## monoclinic TaBiBa2O6, palladium replacing bismuth, 1 of 4 replaced
HSE06 results
computed widest gap near the Fermi level: 1.692 eV
computed gap between filled and empty levels: 0.000 eV
observed: TaBiBa2O6 (R-3): band gap 3.2 eV (film, 40 nm, optical absorption)

## Cs2SnCl3Br (I4mm), Ga substituting for Sn, 1 in 5
r²SCAN+D3(BJ) results
computed widest gap near the Fermi level: 0.921 eV
computed gap between filled and empty levels: 0.000 eV

## HfGe2Si3N8 (R-3m)
r²SCAN results
computed widest gap near the Fermi level: 1.484 eV
computed gap between filled and empty levels: 1.484 eV

## yttrium scandium nitride YScN2 (R3m), arsenic replacing nitrogen (site 8 of 8), 1 of 24 replaced
HISS results
computed widest gap near the Fermi level: 1.151 eV
computed gap between filled and empty levels: 1.151 eV

## MgHg2ZnS4 (P3m1), Cd substituting for Hg (site 2 of 2), 25% Cd
HSE06 results
computed widest gap near the Fermi level: 1.489 eV
computed gap between filled and empty levels: 1.489 eV

## francium lutetium silver bromide Fr2LuAgBr6 (I4/mmm)
DD-r²SCANH results
computed widest gap near the Fermi level: 5.768 eV
computed gap between filled and empty levels: 5.768 eV

## Cu2CdSiS4 (Pmn21)
HSE06 results
computed widest gap near the Fermi level: 2.335 eV
computed gap between filled and empty levels: 2.335 eV
observed: band gap 2.45 eV (wurtz-stannite, 300 K, indirect)

## Ag2MgSiSe4 (I-42m), copper replacing silver, 25% Cu substitution
r²SCAN50 results
computed widest gap near the Fermi level: 4.404 eV
computed gap between filled and empty levels: 4.404 eV

## ordered Ga0.5Al1.5BAs3 (P3m1), silicon replacing arsenic (site 3 of 6), 1 of 24 replaced
HSE06 results
computed widest gap near the Fermi level: 0.758 eV
computed gap between filled and empty levels: 0.000 eV

## α-MoNiO4 (C2/m), aluminum replacing nickel (site 1 of 2), 1 of 4 replaced
RS-DDH results
computed widest gap near the Fermi level: 2.753 eV
computed gap between filled and empty levels: 0.000 eV
net spin moment of the cell: 5 μB
largest spin moment on one atom: 1.697 μB
observed: undoped MoNiO4 (C2/m): band gap 2.2 eV

## CaB2S4 (Cccm), Na substituting for Ca, 1 in 6
HSE06 results
computed widest gap near the Fermi level: 3.255 eV
computed gap between filled and empty levels: 0.000 eV

## cubic ZrMgF6
GW (G0W0 from r²SCAN) results
computed widest gap near the Fermi level: 11.94 eV
computed gap between filled and empty levels: 11.94 eV